Q: What does HSE06 give for SnHgZn3S3Te2 in Cm?
A: The lowest optical phonon at the zone centre (negative if imaginary) is 23.12 cm⁻¹.

Q: What does r2SCAN give for tetragonal AlPdPt₂ in P4/mbm?
A: The density of states within about 0.4 eV of the Fermi level is 0.572 states/eV per atom.

Task: estimate the BEEF-vdW result for orthorhombic Cd₂Cu₂KCsS₄ in Cmm2.
Answer: volume 27.6 Å³ per atom

Q: What does r2SCAN+D3(BJ) give for RbH2I in Pmmn?
A: The volume is 27.2 Å³ per atom.

Q: What does r2SCAN give for tetragonal Ba₂Sb in I4/mmm (remark: doubtful)?
A: The density of states within about 0.4 eV of the Fermi level is 0.493 states/eV per atom.

As measured, CaO (Fm-3m) has a volume of 13.94 Å³/atom (298 K, diffraction).
Q: What does PBEsol give for CaO in P42/mnm?
A: The volume is 18.1 Å³ per atom.

Task: estimate the optB88-vdW result for hexagonal MoWS₂Se₂ in P6̄m2.
Answer: mean electron effective mass 0.45 electron masses

Task: estimate the PBEsol result for hexagonal NbNaO₂ in P6₃/mmc.
Answer: mean lattice thermal conductivity at 300 K 29.59 W/(m K), lattice thermal conductivity across the c axis at 300 K 40.49 W/(m K), lattice thermal conductivity along the c axis at 300 K 7.786 W/(m K) and mean lattice thermal conductivity at 300 K with a single isotope of each element 29.60 W/(m K)

As measured, CdO (Fm-3m) has a volume of 12.95 Å³/atom (diffraction).
Q: What does HSE06 give for wurtzite CdO?
A: The volume is 16.3 Å³ per atom.

Task: estimate the LDA result for RbRhO2 in R-3m.
Answer: volume 12.8 Å³ per atom

Q: What does SevenNet-l3i5 (machine-learned potential) give for orthorhombic LiSi₂P₃ in Imm2 (+0.75% [001]/[100] shear strain)?
A: The lowest optical phonon at the zone centre (negative if imaginary) is 99.38 cm⁻¹.

Q: What does PBEsol give for monoclinic Au₂RbK₂CsP₂ in Pm (+1% (001) biaxial strain) (remark: without LO-TO splitting)?
A: The highest zone-center phonon frequency is 311 cm⁻¹.

Experiment gives unstrained RuO2 (P42/mnm) a volume of 10.45 Å³/atom (diffraction).
Q: What does GFN1-xTB (tight binding) give for rutile-type RuO₂ (+3% (110) biaxial strain)?
A: The volume is 11.0 Å³ per atom.

Q: What does GW (G0W0 from HSE06) give for monoclinic ZnHg₂CdS₄ in Cm (-1.5% uniaxial deformation along [100])?
A: The computed smallest direct gap is 1.506 eV.

Q: What does LDA give for V4GaGeC2 in P-6m2?
A: The formation energy is -0.59 eV per atom.

Task: estimate the TPSSh result for Zr2NiS4 in Cm.
Answer: volume 19.2 Å³ per atom

In experiments on unstrained AlSb (F-43m), the volume is 28.86 Å³/atom (diffraction).
Task: estimate the r2SCAN result for AlSb (+1% uniaxial deformation along [110]).
Answer: volume 29.7 Å³ per atom

Measurements on Al2GaN3 (alloy, P63mc) find a band gap of 4.87 eV (film, optical transmittance and reflectance).
Q: What does PBEsol give for orthorhombic Al₂GaN₃ in Imm2 (+1% (001) biaxial strain)?
A: The computed band gap is 3.15 eV.

Q: What does SevenNet-0 (machine-learned potential) give for tetragonal Rb₂SO₂F₄ in I4/mmm (remark: without LO-TO splitting)?
A: The highest zone-center phonon frequency is 1175 cm⁻¹.

Task: estimate the r2SCAN result for rhombohedral IrCo₃GeSi₃ in R3.
Answer: lowest optical phonon at the zone centre (negative if imaginary) 133.7 cm⁻¹

Task: estimate the HSE06 result for tetragonal Mo₂ZrHfGe₂ in I4mm.
Answer: volume 17.4 Å³ per atom

Task: estimate the r2SCAN result for orthorhombic CoYLa in Immm.
Answer: formation energy -0.03 eV per atom

Q: What does PBEsol give for orthorhombic HgZn₂Rb₃Cs₃Te₃ in Imm2?
A: The volume is 40.0 Å³ per atom.

Task: estimate the r2SCAN result for rhombohedral Pd₂BaSi in R3̄m (using the BaPd₂Ga cell parameters).
Answer: resistivity times mean free path, ρλ (along c) 133.7 10⁻¹⁶ Ω m²

Task: estimate the vdW-DF3-opt2 result for tetragonal Zn₃Ti₂Hf in P4/mmm.
Answer: computed band gap 0.00 eV

Q: What does HSE06 give for tetragonal AlAuPd₂ in P4/mmm?
A: The volume is 15.2 Å³ per atom.

Q: What does PBEsol give for costibite CoSbS in Pmn2₁?
A: The lowest optical phonon at the zone centre (negative if imaginary) is 118.7 cm⁻¹.

Task: estimate the SevenNet-l3i5 (machine-learned potential) result for cubic WBaF₆ in Fm3̄m (+1% uniaxial deformation along [001]).
Answer: lowest optical phonon at the zone centre (negative if imaginary) 23.72 cm⁻¹

Task: estimate the PBEsol result for tetragonal CrTa₅ in P4/mmm.
Answer: elastic constant C33 293.8 GPa, elastic constant C44 34.12 GPa, Poisson's ratio (Hill average) 0.391, longitudinal speed of sound in a polycrystal 4.189 km/s, transverse speed of sound in a polycrystal 1.772 km/s and elastic Debye temperature 233.8 K

Q: What does r2SCAN give for ZrNiSn in P63mc (on the lattice of ZrPdSn)?
A: The mean distance to the nearest neighbour is 2.687 Å and the mean distance from the Ni site to its 7 nearest neighbours is 2.728 Å.

Q: What does LDA give for tetragonal NiCo₄Sc₅ in P4/mmm?
A: The density of states within about 0.2 eV of the Fermi level is 0.662 states/eV per atom and the largest spin moment on one atom is 0.000 μB.

Task: estimate the r2SCAN result for orthorhombic InCuNi in Imma.
Answer: density 7.997 g/cm³, mean distance to the nearest neighbour 2.537 Å, lattice constant a 5.300 Å, lattice constant b 6.498 Å, lattice constant c 5.717 Å and mean distance from the Cu site to its 10 nearest neighbours 2.766 Å